Computed values

When Fe₂Co₂Au₃ [I4mm, No. 107] (with the lattice vectors of Fe₂Co₂Ni₃) is calculated with DFT (PBE), the electronic DOS in a window of about ±0.2 eV centered on the Fermi energy is 0.891 states/eV per atom, the spin polarisation of the electronic states near the Fermi level is -20.58 % and the maximum local spin moment is 2.259 μB.
When 1T-TiSe2 [P-3m1] is calculated with vdW-DF-cx, the electronic DOS in a window of about ±0.2 eV centered on the Fermi energy is 0.283 states/eV per atom and the average electron speed at the Fermi level is 3.715 10⁵ m/s.
When Nb₂CGe MAX phase is calculated with DFT (PBEsol), the electronic DOS in a window of about ±0.2 eV centered on the Fermi energy is 0.397 states/eV per atom.
When VNiGeSi [Pm, No. 6] is calculated with DFT (LDA), the electronic DOS in a window of about ±0.2 eV centered on the Fermi energy is 0.468 states/eV per atom.
When HgAlO₂ [R-3m, No. 166] is calculated with DFT (PBE), the electronic DOS in a window of about ±0.2 eV centered on the Fermi energy is 0.430 states/eV per atom and the average electron speed at the Fermi level is 3.417 10⁵ m/s.
We ran SCAN on MoVP₂ [Imm2, No. 44] (with the lattice vectors of NbVP₂) and found that its electronic DOS in a window of about ±0.2 eV centered on the Fermi energy is 0.543 states/eV per atom and its average electron speed at the Fermi level is 3.615 10⁵ m/s.
We ran DFT (PBEsol) on ScTaPd₆ [P4/mmm, No. 123] (remark: doubtful) and found that its electronic DOS in a window of about ±0.2 eV centered on the Fermi energy is 0.221 states/eV per atom.
When ThTc₂Si₂ [I4/mmm, No. 139] ((001) biaxial strain, ε = -0.8%) is calculated with DFT (r2SCAN), the electronic DOS in a window of about ±0.2 eV centered on the Fermi energy is 0.901 states/eV per atom, the E_strain is 1.073 meV per atom and the average in-plane stress (tensile positive) is -0.709 GPa.
We ran PW91 on eta2-AlCu ((001) biaxial strain, ε = -1.2%) and found that its electronic DOS in a window of about ±0.2 eV centered on the Fermi energy is 0.196 states/eV per atom.
When iron monoboride (FeB) [Pnma, No. 62] (+2.4% uniaxial deformation along [010]) is calculated with DFT (r2SCAN), the electronic DOS in a window of about ±0.2 eV centered on the Fermi energy is 0.628 states/eV per atom, the spin polarisation of the electronic states near the Fermi level is -28.71 % and the maximum local spin moment is 1.818 μB. In experiments on unstrained FeB (Pnma), the ordered moment is 1.1 μB (for Fe, 4 K, magnetisation).
We ran DFT (r2SCAN) on monoclinic CoGe [C2/m] and found that its electronic DOS in a window of about ±0.2 eV centered on the Fermi energy is 0.522 states/eV per atom.
We ran DFT (PBEsol) on ThBi₂ [P4/nmm, No. 129] (at p = 4 GPa) and found that its electronic DOS in a window of about ±0.2 eV centered on the Fermi energy is 0.390 states/eV per atom.
When layered LiTiO₂ (with the lattice vectors of LiMoO₂) is calculated with DFT (r2SCAN), the electronic DOS in a window of about ±0.2 eV centered on the Fermi energy is 0.303 states/eV per atom and the average electron speed at the Fermi level is 4.812 10⁵ m/s.
We ran DFT (r2SCAN) on ordered PtNiGe₀.₅Si₁.₅ [P4mm, No. 99] ((001) biaxial strain, ε = +2%) and found that its electronic DOS in a window of about ±0.2 eV centered on the Fermi energy is 0.263 states/eV per atom.
When tetragonal zirconium trialuminide is calculated with TPSS, the electronic DOS in a window of about ±0.2 eV centered on the Fermi energy is 0.271 states/eV per atom.
When Ag₂Nb₂O₃Se₃ [R3, No. 146] (at p = 4 GPa) is calculated with DFT (r2SCAN), the electronic DOS in a window of about ±0.2 eV centered on the Fermi energy is 0.362 states/eV per atom.
We ran WC on NiCu₃ [Cmme, No. 67] and found that its electronic DOS in a window of about ±0.2 eV centered on the Fermi energy is 0.650 states/eV per atom, its spin polarisation of the electronic states near the Fermi level is -27.02 % and its maximum local spin moment is 0.253 μB.
We ran DFT (PBEsol) on MoCSi [I4mm, No. 107] and found that its electronic DOS in a window of about ±0.2 eV centered on the Fermi energy is 0.409 states/eV per atom and its average electron speed at the Fermi level is 4.746 10⁵ m/s.
When Nb₂TiPdSi₄ [Pm, No. 6] is calculated with rev-vdW-DF2, the electronic DOS in a window of about ±0.2 eV centered on the Fermi energy is 0.436 states/eV per atom.
We ran PW91 on ordered Hf₀.₅Zr₀.₅N [C2/m, No. 12] and found that its electronic DOS in a window of about ±0.2 eV centered on the Fermi energy is 0.317 states/eV per atom.
When ordered Zr₀.₅Ti₀.₅C [R-3m, No. 166] is calculated with DFT (PBEsol), the electronic DOS in a window of about ±0.2 eV centered on the Fermi energy is 0.155 states/eV per atom and the average electron speed at the Fermi level is 5.370 10⁵ m/s.
When Ni2Cu3 [R-3m] is calculated with DFT (PBEsol), the electronic DOS in a window of about ±0.2 eV centered on the Fermi energy is 0.929 states/eV per atom, the spin polarisation of the electronic states near the Fermi level is -50.94 % and the maximum local spin moment is 0.350 μB.
We ran DFT (PBEsol) on terbium nitride (TbN) [Fm-3m, No. 225] (remark: doubtful) and found that its electronic DOS in a window of about ±0.2 eV centered on the Fermi energy is 0.907 states/eV per atom and its spin polarisation of the electronic states near the Fermi level is -81.51 %.
When ordered Hf₀.₅Ti₀.₅C [R-3m, No. 166] ((0001) plane strained biaxially by -2.25%, remaining dimensions unchanged) is calculated with DFT (r2SCAN), the electronic DOS in a window of about ±0.2 eV centered on the Fermi energy is 0.126 states/eV per atom and the average in-plane stress (tensile positive) is -15.66 GPa.
When NbCd [Pmma, No. 51] ((001) biaxial strain, ε = +0.5%) is calculated with DFT (PBEsol), the electronic DOS in a window of about ±0.2 eV centered on the Fermi energy is 0.791 states/eV per atom, the average electron speed at the Fermi level is 3.765 10⁵ m/s, the E_strain is 0.559 meV per atom and the average in-plane stress (tensile positive) is 1.236 GPa.
We ran MS2 on WMnB₈ [P2/m, No. 10] and found that its electronic DOS in a window of about ±0.2 eV centered on the Fermi energy is 0.098 states/eV per atom, its spin polarisation of the electronic states near the Fermi level is 7.46 % and its maximum local spin moment is 0.631 μB.
We ran rSCAN on ZrTaSi₄ [F222, No. 22] and found that its electronic DOS in a window of about ±0.2 eV centered on the Fermi energy is 0.207 states/eV per atom.
We ran DFT (PBEsol) on PdNi₃Ge₄ [Pm, No. 6] (-2% uniaxial deformation along [100]) and found that its electronic DOS in a window of about ±0.2 eV centered on the Fermi energy is 0.325 states/eV per atom, its E_strain is 2.855 meV per atom and its tension-positive uniaxial stress is -2.981 GPa.
We ran DFT (PBE) on an atomically thin sheet of ordered NiSe₀.₅Te₀.₅ (uniaxially strained by +2.4% along a shortest lattice vector) and found that its electronic DOS in a window of about ±0.2 eV centered on the Fermi energy is 0.975 states/eV per atom, its E_strain is 2.154 meV per atom and its 2D uniaxial stress σ (positive in tension) is 0.908 N/m.
We ran DFT (PBEsol) on ScYN2 [P4/mmm] (on the lattice of ScInN2) (remark: doubtful) and found that its electronic DOS in a window of about ±0.2 eV centered on the Fermi energy is 0.032 states/eV per atom.
We ran DFT (PBEsol) on ordered Ge₀.₁₂₅Si₀.₈₇₅ [R3, No. 146] ((0001) biaxial strain, ε = -3%) and found that its electronic DOS in a window of about ±0.2 eV centered on the Fermi energy is 0.153 states/eV per atom and its average in-plane stress (tensile positive) is -5.904 GPa.
We ran DFT (r2SCAN) on Nb₂CS [P6₃/mmc, No. 194] (with the lattice vectors of Zr₂CS) (remark: doubtful) and found that its electronic DOS in a window of about ±0.2 eV centered on the Fermi energy is 0.518 states/eV per atom.